| Compound | Space group | Theory | Remark | Result | measured |
|---|---|---|---|---|---|
| orthorhombic Zr₃LuN₄ | Cmmm | PBEsol | - | compression modulus 250 GPa | - |
| monoclinic bromine | P2₁/c | r2SCAN+D3(BJ) | without LO-TO splitting | highest phonon wavenumber at q = 0 (without LO–TO splitting) 259 cm^-1 | Br (Cmce): highest zone-centre phonon 302 cm⁻¹ (Raman spectroscopy) |